DFT results

Measurements on bulk PbS0.5Se0.5 (alloy, Fm-3m) find a band gap of 0.33 eV (300 K). HSE06 predicts that the rhombohedral ordered PbS0.5Se0.5 (11-20) surface (R-3m, no. 166) (4.2 Å thick) has a calculated minimum direct band gap of 2.478 eV.
RPBE gives the trigonal Pb1 Se1 Sn2 Te2 (11-20) surface (P3m1, no. 156) (4.4 Å thick) a calculated minimum direct band gap of 1.097 eV.
HSE06 predicts that rhombohedral ordered Sn0.8Ge0.2Se0.2Te0.8 (R3m, no. 160) (remark: doubtful: the step to a band edge, which was taken from another method's bands, may not hold here) has a calculated minimum direct band gap of 0.654 eV.
r²SCAN+D3(BJ) predicts that a free-standing 2D crystal of Janus SnSSe (3L) has a calculated minimum direct band gap of 1.335 eV.